Computed values

monoclinic HfO2(-111) with hydroxyl coverages of 2.3 OH/nm² (terminal) and 2.3 OH/nm² (bridging), reaction O-H* + Hf(OtBu)4 → O-Hf(OtBu)3* + tBuOH (first ligand exchange), periodic surface cell, 1.31 nm²
functional: HSE06-D3(BJ)//r2SCAN+rVV10
remark: r2SCAN+rVV10 missed its lab check on barriers; a higher saddle may lie on the way; crowded by its periodic images
E_a (relative to the adsorbed state): 1.10 eV
saddle-point energy relative to the separated reactants: -2.34 eV
backward barrier from the adsorbed products: 0.40 eV

Mo-terminated A15 Mo3Al(001) / 7 atomic planes of Ta-terminated rock-salt TaN(111) / Mo-terminated A15 Mo3Al(001) junction, bottom layer first, near-coincidence cell with 5, 15 and 5 surface unit cells, strain no more than 2.1%, twist angles between neighbouring crystals' close-packed directions θ_1 = 13°, θ_2 = 13°
functional: DFT (r2SCAN)
remark: an idealized interface; a lower structure may exist
Mo3Al/TaN interfacial spacing (Mo3Al underneath): 1.83 Å
shortest Al–Ta interatomic distance at the lower Mo3Al/TaN interface: 2.74 Å
shortest Mo–N interatomic distance at the lower Mo3Al/TaN interface: 3.26 Å
shortest Mo–Ta interatomic distance at the lower Mo3Al/TaN interface: 2.39 Å

aluminum nitride, aluminum-site phosphorus, charge -3, spin 1/2, about C1 symmetry, nucleus: Al with 4 N at 1.82 to 1.89 Å, 3.13 Å from the atom with the most spin
functional: hybrid DFT (HSE06)
remark: this charge is never the stable one; the isotropic part lacks core polarization
a_iso(²⁷Al): 41.6 MHz
²⁷Al anisotropic hyperfine constant b (A∥ = a + 2b): 2.59 MHz

Ta(NtBu)(NEt2)3 adsorbed on bare MgO(100), adsorbed as the whole molecule, 0.57 per square nanometre
functional: r2SCAN+rVV10
deformation energy of the substrate: 0.01 eV
energy cost of distorting the adsorbate from its free geometry to its adsorbed geometry: 0.10 eV
E_int between the deformed adsorbate and surface: -1.23 eV
non-local van der Waals contribution to the adsorption energy: -0.84 eV

amorphous InGaZnO4 of low density (5.24 g/cm³), Ga atom (bonded to 4 O at 1.82 to 1.90 Å), defect-free, quenched sample 6
functional: HSE06 on r2SCAN geometries
remark: such values missed their lab check; a learned potential made the glass
⁷¹Ga quadrupole coupling C_Q (eQV_zz/h): -19.7 MHz

amorphous indium-gallium oxide (1:5 In:Ga), O atom (bonded to 1 In and 3 Ga; 2.67 Å from the defect) at an O vacancy holding one H (charge -1; as H on metal; the missing O was bonded to 3 Ga; nearest metals Ga at 1.6 Å, In at 1.8 Å, Ga at 2.1 Å, Ga at 3.1 Å and Ga at 3.4 Å)
functional: DFT (r2SCAN)
remark: not checked against measurements; a learned potential made the glass; metals trap two of the electrons, and in HSE06 such forms are almost never as stable as charge +1; without the cell's charged background, about 0.2 eV higher per unit of positive charge; with the core hole its sign may differ
initial-state ΔBE(O 1s) vs. the O mean in the defect-free film: -0.07 eV
defect-induced initial-state shift in the O 1s binding energy of the same atom: -0.26 eV

C40 niobium disilicide (P6222)
functional: DFT (PBEsol)
unit-cell parameter a: 4.7688 Å
c: 6.5731 Å
measured: a = 4.79, c = 6.59 Å

Co(CH3CH(CH2)NC(CH3)NCH(CH3)CH3) on the Al/Co-terminated CoAl(110) surface
functional: rev-vdW-DF2
remark: the program warned about an electronic state
adsorbate net charge from Bader charge analysis: -1.15 e
work function change upon adsorption at one adsorbate per 1.6 nm²: -1.06 eV
highest harmonic wavenumber of the adsorbate: 3061 cm^-1

hexagonal lanthanum oxide, lanthanum-site molybdenum
functional: hybrid DFT (HSE06)
ZPL (e⁻ capture at q = +3): 2.93 eV
lattice reorganization energy λ (e⁻ capture, initial q = +3): 1.14 eV
average phonon energy for electron capture in charge state +3: 78 meV
lower bound on the Huang–Rhys factor S for electron capture in charge state +3: 14.5
classical barrier for electron capture by multiphonon emission at a center of charge +3: 0.70 eV
emission peak energy for radiative electron capture in charge state +3: 1.79 eV

gaseous Ti(CF3)Cl3, name: trichloro(trifluoromethyl)titanium
functional: B2GP-PLYP-D3(BJ)//ωB97X-D3(BJ)
remark: not checked against measurements
ionisation energy (vertical): 11.13 eV
first adiabatic ionization energy (cation relaxes to a rearranged structure): 10.16 eV
vertical electron affinity EA_v: 2.34 eV
adiabatic EA: 2.92 eV
anion vertical electron detachment energy (VEDE): 3.35 eV

amorphous indium-zinc oxide (5:1 In:Zn), In atom (bonded to 5 O at 2.02 to 2.29 Å), defect-free quenched configuration #2
functional: LAK on r2SCAN geometries
remark: such values missed their lab check, which had only other elements; a learned potential made the glass
¹¹⁵In C_Q: -413 MHz

N_Ti in TiSi(210) (Si/Ti-terminated, site depth 5.1 Å), axes b < c < a, N relaxes off the site
functional: rev-vdW-DF2
N height above the topmost atoms of the clean surface: -4.10 Å
off-site displacement of N: 1.74 Å
shortest N–Si distance: 1.89 Å
shortest N–Ti distance: 2.03 Å
partial charge on N from Bader analysis: -1.89 e
Δr_max (host atoms): 0.32 Å

c-indium oxide, vacancy-nitrogen pair (Vac_{In}–N_{O}), charge +2, on the In site with 6 O at 2.13 to 2.23 Å, atom: In with 5 O at 2.07 to 2.17 Å, 2.3 Å from the defect
functional: HSE06 ΔSCF on r2SCAN geometries
remark: such values missed their lab check, which had only other elements
In 3d BE shift referenced to the same crystallographic site in the pristine host: 1.16 eV
In 3d core-level shift with respect to the site-averaged pristine bulk value: 1.18 eV

ruthenium (P63/mmc), V_Ru at the ⟨a⟩-type edge dislocation on the prismatic plane, b = 1/3⟨11-20⟩, line direction [0001], slip plane (1-100), one defect per 8.5 Å of dislocation line
functional: r2SCAN on PBEsol geometries
remark: this method missed its lab check in other metals
defect–dislocation interaction energy, with attraction counted as positive: 1.98 eV

otherwise H-covered 4H-SiC(0001) with bilayer steps, reaction SiH4(g) → SiH3* + H* (dissociative adsorption; SiH3 goes to the C atom and H to the Si atom) at an atom of a step's edge and a top atom bonded to it (bare C and bare Si), 2.62 nm² cell
functional: rev-vdW-DF2//r2SCAN+rVV10
remark: not checked against measurements
reactant adsorption energy (negative if bound): -0.42 eV
E(product) − E(separated reactants): -2.49 eV

beta-silicon nitride (P63/m), hydrogen-phosphorus pair (H_{i}–P_{Si}), charge +1, spin 1/2, about C1 symmetry, nucleus: Si with 4 N at 1.72 to 1.78 Å, 2.7 Å from the atom with the most spin, mean of 2 alike
functional: DD-PBE0 on HSE06 geometries
remark: this charge is never the stable one
net unpaired spin inside the atomic Voronoi polyhedron: -0.001 electrons

single substitutional C impurity in the surface plane of Ir(100), relaxed C position: off-site
functional: RPBE on rescaled rev-vdW-DF2 geometries
remark: the same calculation in rev-vdW-DF2 missed its lab check on pure metals; the real surface reconstructs, unlike this one
formation energy of substitutional C at the Ir site with respect to CH4(g) − 2 H2(g) and Ir(s): 1.89 eV
segregation energy relative to the equivalent site 3.8 Å below the surface (negative if this site is favored): -2.54 eV

gaseous TaCl3Br2⁻, doublet, anion of: dibromotrichlorotantalum
functional: ωB97X-D3(BJ)
lowest Hirshfeld spin population (N_α − N_β) on one Cl atom: 0.01
maximum Hirshfeld spin population ρ_s(Cl): 0.07
Hirshfeld atomic spin population of each Br: 0.06

gaseous NbMe⁺, quartet, cation of: methylniobium
functional: ωB97M-V//ωB97X-D3(BJ)
remark: the doublet is spin-contaminated, so the true gap may differ much
relative electronic energy of the doublet state (quartet = 0): 0.53 eV

Co_Pd in free-standing monolayer penta-PdSe2
functional: hybrid DFT (HSE06)
remark: such values missed their lab check
(+/0) CTL above the VBM: -0.04 eV
(+/0) CTL below the CBM: 2.25 eV
absolute (+1/0) transition level (vacuum level = 0): -6.01 eV
(0/-) CTL above the VBM: 2.23 eV
(0/-) CTL below the CBM: -0.01 eV
absolute (0/-1) transition level (vacuum level = 0): -3.75 eV

C(CCH2)CHCHCHCH ring adsorbed on Al/Ir-terminated IrAl(110)
functional: detailed balance with unit sticking on RPBE//rev-vdW-DF2
remark: the same calculation in rev-vdW-DF2 missed its lab check on binding energies
log10 of the rate constant for desorption in s⁻¹ at 200 °C: 6.8
log10 of the rate constant for desorption in s⁻¹ at 300 °C: 9.1
log10 of the rate constant for desorption in s⁻¹ at 400 °C: 10.7

aqueous cleavage of the Si-Si bond of SiH2-SiH2 in the ring SiH2(SiH2)4 (a cluster model of amorphous silicon) by F⁻, 3 additional explicit H₂O, etchant at 1 mol L⁻¹, associative reaction path
functional: ωB97M-V/SMD//B3LYP-D4
remark: this method missed its lab check
electronic energy of the product complex relative to the isolated reactants: -98.0 kJ/mol

gaseous TaCl4(SMe)⁻, doublet, anion of: tetrachloro(methanethiolato)tantalum
functional: ωB97X-D3(BJ)
q_Hirshfeld(Ta): 0.38 e
Hirshfeld q_min(Cl): -0.33 e
highest net charge on an individual chlorine atom from Hirshfeld population analysis: -0.25 e
Hirshfeld charge on the methanethiolato ligand: -0.24 e
Hirshfeld spin population on the Ta atom: 0.76
lowest Hirshfeld spin population (N_α − N_β) on one Cl atom: 0.01

Cr adatom on a free-standing 1H-MoTe2 monolayer with a V_Te2 column vacancy (top and bottom Te of the same column missing)
functional: RPBE on r2SCAN+rVV10 geometries
remark: not checked against measurements; assumes that the spin changes freely; leaving the opening costs more
out-of-plane migration barrier through the layer from the landing site: 0.74 eV

amorphous phase of In-Ga-Zn-O with 1:3:6 cation stoichiometry, O atom (neighbours Ga at 1.79 Å (which has 4 O), Zn at 1.97 Å (4 O), Zn at 1.97 Å (5 O); 2.46 Å from the defect) at interstitial H (charge 0; as H on metal; nearest metals Ga at 1.8 Å, Ga at 2.5 Å, Zn at 2.7 Å, Zn at 3.1 Å and Zn at 3.3 Å)
functional: LAK on r2SCAN geometries
remark: a learned potential made the glass; this form is never the stable one in HSE06
A_iso(¹⁷O): -12.2 MHz
smallest-magnitude principal component of the oxygen-17 hyperfine interaction: -0.4 MHz
intermediate-magnitude principal value of the ¹⁷O hyperfine tensor: -0.7 MHz
¹⁷O HFC tensor principal value of greatest magnitude: -35.5 MHz

amorphous In-Ga-Zn oxide (In:Ga:Zn = 1:1:2), O atom (bonded to 2 In and 2 Zn; 2.60 Å from the defect) at an O vacancy holding one H (charge +1; as H on metal; the missing O was bonded to 2 Ga and 1 Zn; nearest metals Ga at 1.7 Å, Ga at 1.9 Å, Zn at 2.0 Å, In at 3.2 Å and Zn at 3.4 Å)
functional: LAK on r2SCAN geometries
remark: such values missed their lab check; a learned potential made the glass
¹⁷O quadrupole coupling C_Q (eQV_zz/h): 1.72 MHz

Sc-substituted polar orthorhombic Hf0.75Zr0.25O2 with Sc on 6.25% of cation sites and 1.56% of the O sites vacant to compensate it, no applied stress, one SQS realization with cell contents Hf23Zr7Sc2O63
functional: DFT (PBEsol)
average clamped static dielectric constant: 23.0
κ along the long axis a (static, fixed strain): 20.4
clamped static relative permittivity along b: 24.8
ε_33^S (static, polar axis c): 23.9

SiO2 (amorphous), reaction Si-O + NH3 → Si-NH2 + H-O of one molecule with one Si-O bond, at one 1.65 Å bond picked for a low transition state and for a low product, with the attacked Si bonded to 4 O, and the leaving O to 2 Si at an angle of 157° to the bond, with the molecule beside it, before it reacts
functional: r2SCAN+rVV10
remark: a learned potential made the glass
r(Si_attacked–O_leaving): 1.76 Å
distance from the molecule-derived N to the attacked Si site: 1.95 Å
separation between the incoming molecule's N and the transferred H: 1.03 Å
O(leaving)–H(transferred) distance: 2.35 Å

HfCl4 on clean GaAs(110), adsorbed as the whole molecule, 0.74 per square nanometre
functional: rev-vdW-DF2//r2SCAN+rVV10
remark: the same calculation in r2SCAN+rVV10 missed its lab check
ΔE_ads (negative means binding): -0.88 eV

wurtzite Al0.67Sc0.33N alloyed with Mg at 8.33% of the metal sites and O at 8.33% of the non-metal sites, no applied stress, one SQS realization with cell contents Al28Sc16Mg4N44O4
functional: hybrid DFT (HSE06)
longitudinal acoustic velocity along c (open circuit): 8.55 km s⁻¹

gas-phase dissociation Sn(CH2tBu)Cl3 → Sn(CH2tBu)Cl2 + Cl
functional: B2GP-PLYP-D3(BJ)//ωB97X-D3(BJ)
remark: not checked against measurements
dissociation energy at 0 K: 3.70 eV

Si(110) surface with H termination, reaction GeCl2(g) + H* → GeHCl2* (insertion in a surface bond) at a surface Si atom, periodic surface cell, 1.25 nm²
functional: RPBE//r2SCAN+rVV10
remark: not checked against measurements
reactant adsorption energy (negative if bound): 0.09 eV
E(product) − E(separated reactants): 0.02 eV